SrSiO₃ (strontium metasilicate) (space group Pm3̄m, no. 221), substitutional iridium on the silicon site (IrSi), site fraction 1/8 by HSE06 (remark: doubtful: differences from other cells or methods may come from unequal k-meshes, smearings or other settings) => largest atomic spin magnetic moment 0.618 μB
NiS₆F₂ (space group C2/m, no. 12), 2D slab, 1L nanosheet by TASK (remark: not the ground state) => largest atomic spin magnetic moment 1.665 μB
Cs₂NaTiCl₆, (110)-oriented slab, ca. 11 Å thick, outermost chlorine exchanged for bromine by PBEsol => largest atomic spin magnetic moment 1.012 μB
Mg₂CoWO₆ (space group R3, no. 146) by r2SCAN+rVV10 => largest atomic spin magnetic moment 2.576 μB
Gd2ZrO5 (space group Cmcm), (001) surface, 16.3 Å film by r2SCAN => largest atomic spin magnetic moment 6.750 μB
InCdTiCl6 (space group P312) by PBEsol => largest atomic spin magnetic moment 0.805 μB
trirutile Ta₂VO₆ by mTASK (remark: not the ground state) => largest atomic spin magnetic moment 2.664 μB
Rh₄CoNi₅ (space group C2/m, no. 12), (100) facet, 6.4 Å slab by HSE06 => largest atomic spin magnetic moment 2.408 μB
CuAuF5 (space group C2/c) by r2SCAN+rVV10 => largest atomic spin magnetic moment 0.771 μB
Pt₈Ni (space group I4/mmm, no. 139), (100) facet, 4.1 Å slab by PBEsol => largest atomic spin magnetic moment 0.718 μB
GdInS₂ (space group R3̄m, no. 166) by HSE06 => largest atomic spin magnetic moment 6.867 μB
Ge₂N₂O (space group Cm, no. 8), substitutional tungsten on the germanium site (WGe), site fraction 1/12 by HSE06 (remark: doubtful: two programs disagree under PBEsol) => largest atomic spin magnetic moment 0.853 μB
K2MnReF12 (space group R-3m) by HSE06 => largest atomic spin magnetic moment 2.893 μB
Co₂NiPd₁₁Sb₂ (space group I4/mmm, no. 139) by r2SCAN => largest atomic spin magnetic moment 2.351 μB
L12 Fe₃Pt, substitutional indium on the iron site (InFe), site fraction 1/24 by HSE12 => largest atomic spin magnetic moment 3.478 μB
MnSn₂O₂Cl₂ (space group C2/m, no. 12) by LDA (remark: not the ground state) => largest atomic spin magnetic moment 4.324 μB
ordered InP₀.₄As₀.₆ (space group Cm, no. 8), neutral indium vacancy (VIn) (site 5 of 5), 30-atom simulation cell by PBE0-1/3 => largest atomic spin magnetic moment 0.317 μB
NiRhF₆ (space group R3̄, no. 148), substitutional oxygen on the fluorine site (OF), dopant: O, 4.17% by r2SCAN => largest atomic spin magnetic moment 1.805 μB
CuCrO₂ (cuprous chromite) (space group Cmcm, no. 63) by WC => largest atomic spin magnetic moment 2.664 μB [experimental value: CuCrO2 (R-3m): ordered moment 2.8 μB (for Cr, give or take 0.2, the largest moment of an elliptical helix, at 5 K, by neutron diffraction, on a single crystal)]
CrGaS₃ (space group Cmc2₁, no. 36) by rev-vdW-DF2 => largest atomic spin magnetic moment 2.854 μB
haydeeite (MgH₆Cu₃O₆Cl₂) by r2SCAN => largest atomic spin magnetic moment 0.700 μB
MgY₂CoO₆ (space group R3̄, no. 148), (112̄0) facet, 8.1 Å slab by r2SCAN+rVV10 => largest atomic spin magnetic moment 2.128 μB
MnAu4Ag (space group P4/mmm), (101) surface, 9.4 Å film by HSE06 (remark: not the ground state) => largest atomic spin magnetic moment 4.516 μB
CrVMoO₇ (space group P1̄, no. 2) by LDA => largest atomic spin magnetic moment 2.801 μB